Calculated properties

- B2 TiOs (Pm-3m): B3LYP lattice constant a 3.105 Å [measured: a = 3.077 Å (B2)]
- CsCuZrS3 (Cmcm): PBEsol lattice constant a 3.732 Å, lattice constant b 15.244 Å, lattice constant c 9.716 Å [measured: a = 3.781 Å (single crystal, 293 K, single-crystal X-ray diffraction, on the paper's own axes)]